## gallium aluminum nitride (GaAl<sub>2</sub>N<sub>3</sub>) (space group C2/m, #12)
r2SCAN results
volume: 8.6 Å³/atom

## HfZr<sub>2</sub>Tl<sub>6</sub>Ga<sub>3</sub> intermetallic (space group Fmmm, #69)
HSE12s results
volume: 21.7 Å³/atom

## YScPd2 (space group Immm)
PET-OMAD-S (machine-learned potential) results
volume: 19.1 Å³/atom

## Al4PAsSb2 (space group Amm2)
PBEsol results
volume: 25.3 Å³/atom

## Sc6HfZr (space group Pmm2)
PBEsol results
volume: 22.9 Å³/atom

## ordered Cs<sub>1.5</sub>Na<sub>0.5</sub>S (space group P-4m2, #115)
WC results
volume: 38.6 Å³/atom

## Na<sub>2</sub>SnI<sub>3</sub>Cl (space group Amm2, #38)
PBEsol results
volume: 34.9 Å³/atom

## ordered ZnSn<sub>0.5</sub>Si<sub>0.5</sub>As<sub>2</sub> (space group P1, #1)
PBEsol results
volume: 23.3 Å³/atom

## TiPtSe<sub>3</sub>Te (space group Cm, #8)
r2SCAN+D3(BJ) results
volume: 23.4 Å³/atom

## barium sulfide (BaS) (space group P6<sub>3</sub>/mmc, #194)
HSE06 results
volume: 32.3 Å³/atom
experimental value: BaS (Fm-3m): volume = 32.58 Å³/atom (diffraction)

## PtAg2Cu3 (space group Pmmm)
r2SCAN results
volume: 14.1 Å³/atom

## CdHgOSe (space group Pca2<sub>1</sub>, #29)
r2SCAN results
volume: 21.5 Å³/atom

## Pt<sub>3</sub>CuNiAl<sub>3</sub> intermetallic (space group I4mm, #107)
r2SCAN results
volume: 14.0 Å³/atom

## BaSrPbV<sub>2</sub>O<sub>8</sub> (space group R3m, #160)
GAM results
volume: 15.9 Å³/atom

## BaMgSeSO<sub>8</sub> (space group R3, #146)
MACE-MPA-0 (machine-learned potential) results
volume: 13.9 Å³/atom

## ordered NbCu<sub>2</sub>Al<sub>0.25</sub>Ga<sub>0.75</sub> (space group I4/mmm, #139)
PBEsol results
volume: 13.7 Å³/atom